DFT results

formula & space group & method & result & measured \\
\hline
GaIn$_2$As$_2$Sb & I$\bar{4}$m2, No. 119 & PBEsol & mass density 5.583 g/cc; average nearest-neighbor distance 2.602 angstrom; lattice parameter along the a axis 4.310 angstrom; c lattice constant 18.28 angstrom; average of the 4 shortest interatomic distances from the In site 2.705 angstrom & - \\
Na$_2$Li$_4$AsSb & Pmm2, No. 25 & PBEsol & mass density 2.769 g/cc; average nearest-neighbor distance 2.733 angstrom; lattice parameter along the a axis 4.582 angstrom; lattice constant b 6.131 angstrom; c lattice constant 5.773 angstrom; average of the 12 shortest interatomic distances from the Na site 3.204 angstrom & - \\
CaPtAsN & P4/nmm, No. 129 & r2SCAN & mass density 7.927 g/cc; average nearest-neighbor distance 2.091 angstrom; lattice parameter along the a axis 3.911 angstrom; c lattice constant 8.879 angstrom; average of the 8 shortest interatomic distances from the Pt site 2.638 angstrom & - \\
Pb$_2$AlNbO$_6$ & Fm$\bar{3}$m, No. 225 & HSE06 & mass density 8.732 g/cc; average nearest-neighbor distance 2.103 angstrom; lattice parameter along the a axis 7.827 angstrom; average distance from Pb to its 12 nearest neighbors 2.767 angstrom & - \\
Nb$_2$S$_5$ & C2/m, No. 12 & PBEsol & mass density 3.163 g/cc; average nearest-neighbor distance 2.259 angstrom; lattice parameter along the a axis 14.54 angstrom; lattice constant b 4.617 angstrom; c lattice constant 5.415 angstrom; lattice angle β of the conventional cell 90.56 degrees & - \\
GaB3As4 & P-3m1 & PBEsol & mass density 5.257 g/cc; average nearest-neighbor distance 2.206 angstrom; lattice parameter along the a axis 3.299 angstrom; c lattice constant 13.46 angstrom; average of the 6 shortest interatomic distances from the B site 2.440 angstrom & - \\
TaMoSi2As2 & P4mm & r2SCAN & mass density 8.514 g/cc; average nearest-neighbor distance 2.587 angstrom; lattice parameter along the a axis 3.488 angstrom; c lattice constant 7.740 angstrom; average of the 9 shortest interatomic distances from the Mo site 2.649 angstrom & - \\
HfSH$_2$ & R$\bar{3}$m, No. 166 & r2SCAN+D3(BJ) & mass density 7.489 g/cc; average nearest-neighbor distance 2.146 angstrom; lattice parameter along the a axis 3.424 angstrom; c lattice constant 27.85 angstrom; average of the 7 shortest interatomic distances from the S site 2.639 angstrom & - \\
V3Si & Pm-3m & r2SCAN & mass density 5.779 g/cc; average nearest-neighbor distance 2.639 angstrom; lattice parameter along the a axis 3.732 angstrom; average of the 12 shortest interatomic distances from the V site 2.639 angstrom & V3Si (A15, Pm-3n): density = 5.67 g/cm³ (fast-neutron irradiated, hydrostatic weighing) \\
PdTeSe & Pmn2$_1$, No. 31 & r2SCAN & mass density 7.427 g/cc; average nearest-neighbor distance 2.633 angstrom; lattice parameter along the a axis 4.037 angstrom; lattice constant b 5.270 angstrom; c lattice constant 6.579 angstrom; closest interatomic contact involving palladium 2.656 angstrom & - \\
Mg$_2$HgI$_6$ & C2/m, No. 12 & r2SCAN+rVV10 & mass density 5.307 g/cc; average nearest-neighbor distance 2.938 angstrom; lattice parameter along the a axis 18.40 angstrom; lattice constant b 4.191 angstrom; c lattice constant 8.433 angstrom; lattice angle β of the conventional cell 103.5 degrees & - \\
HfZrSe3Te & P3m1 & rVV10 & mass density 6.442 g/cc; average nearest-neighbor distance 2.750 angstrom; lattice parameter along the a axis 3.856 angstrom; c lattice constant 12.70 angstrom; average of the 6 shortest interatomic distances from the Zr site 2.733 angstrom & - \\
Pb$_2$Ge$_2$SeTe$_3$ & R$\bar{3}$m, No. 166 & r2SCAN & mass density 7.231 g/cc; average nearest-neighbor distance 3.046 angstrom; lattice parameter along the a axis 4.338 angstrom; c lattice constant 43.18 angstrom; average of the 6 shortest interatomic distances from the Ge site 2.955 angstrom & - \\
CaPdGa6 & P4/mmm & r2SCAN & mass density 6.247 g/cc; average nearest-neighbor distance 2.618 angstrom; lattice parameter along the a axis 4.314 angstrom; c lattice constant 8.069 angstrom; mean first-shell distance at the Ga site 2.755 angstrom & - \\
Ti$_3$NbV$_2$Bi$_2$ & I4mm, No. 107 & r2SCAN & mass density 8.755 g/cc; average nearest-neighbor distance 2.787 angstrom; lattice parameter along the a axis 4.910 angstrom; c lattice constant 11.90 angstrom; average distance from Ti to its 14 nearest neighbors 3.058 angstrom; average distance from Nb to its 14 nearest neighbors 3.061 angstrom & - \\
KNa2Au3SbAs & R3m & HSE06 & mass density 6.998 g/cc; average nearest-neighbor distance 2.846 angstrom; lattice parameter along the a axis 5.925 angstrom; c lattice constant 20.43 angstrom; average distance from As to its 3 nearest neighbors 2.519 angstrom; average distance from Sb to its 3 nearest neighbors 2.690 angstrom & - \\
AgZr$_6$Sn & P$\bar{6}$m2, No. 187 & PBEsol & mass density 7.620 g/cc; average nearest-neighbor distance 3.050 angstrom; lattice parameter along the a axis 6.171 angstrom; c lattice constant 5.115 angstrom; average of the 12 shortest interatomic distances from the Ag site 3.096 angstrom & - \\
ZnGaN$_2$ & P$\bar{4}$m2, No. 115 & r2SCAN & mass density 5.862 g/cc; average nearest-neighbor distance 1.944 angstrom; average distance from Zn to its 4 nearest neighbors 1.991 angstrom; average distance from Ga to its 4 nearest neighbors 1.929 angstrom & - \\
LaScO$_3$ & R$\bar{3}$, No. 148 & r2SCAN & mass density 5.360 g/cc; average nearest-neighbor distance 2.149 angstrom; lattice parameter along the a axis 5.688 angstrom; c lattice constant 15.38 angstrom; average of the 6 shortest interatomic distances from the Sc site 2.142 angstrom & LaScO3 (perovskite, Pnma): density = 5.786 g/cm³ (from unit-cell volume) \\
Ta5NbN10 & Amm2 & r2SCAN & mass density 9.232 g/cc; average nearest-neighbor distance 1.995 angstrom; lattice parameter along the a axis 10.30 angstrom; lattice constant b 3.871 angstrom; c lattice constant 10.27 angstrom; average distance from Ta to its 6 nearest neighbors 2.087 angstrom & - \\
TaTi$_3$Mo$_4$ & Pmmm, No. 47 & r2SCAN & mass density 9.217 g/cc; average nearest-neighbor distance 2.716 angstrom; lattice parameter along the a axis 3.175 angstrom; lattice constant b 4.516 angstrom; c lattice constant 8.902 angstrom; average of the 8 shortest interatomic distances from the Ti site 2.742 angstrom & - \\
RhIn2 & Fm-3m & r2SCAN & mass density 8.712 g/cc; average nearest-neighbor distance 2.741 angstrom; lattice parameter along the a axis 6.329 angstrom; average of the 8 shortest interatomic distances from the Rh site 2.741 angstrom & - \\
antiperovskite K$_3$OI & - & r2SCAN & mass density 2.909 g/cc; average nearest-neighbor distance 2.867 angstrom; lattice parameter along the a axis 5.296 angstrom; average of the 2 shortest interatomic distances from the K site 2.648 angstrom & a = 5.283 Å (diffraction) \\
WNb & Fd$\bar{3}$m, No. 227 & r2SCAN & mass density 13.73 g/cc; average nearest-neighbor distance 2.791 angstrom; lattice parameter along the a axis 6.446 angstrom; average of the 8 shortest interatomic distances from the W site 2.791 angstrom & - \\